Q: What does r2SCAN+U give for BaNi2Sc8O15 (space group Cmc21)?
A: The V/N is 12.0 Å³/atom.

Q: What does DFT (r2SCAN) give for WRu₄Ga₃ (space group Im3̄m, no. 229)?
A: The V/N is 13.8 Å³/atom.

Task: estimate the DFT (r2SCAN) result for hexagonal CuSe.
Answer: V/N 19.9 Å³/atom
When it is measured, the volume is 19.31 Å³/atom (diffraction).

Task: estimate the hybrid DFT (HSE06) result for PbW₂O₈ (space group P2/c, no. 13).
Answer: V/N 13.0 Å³/atom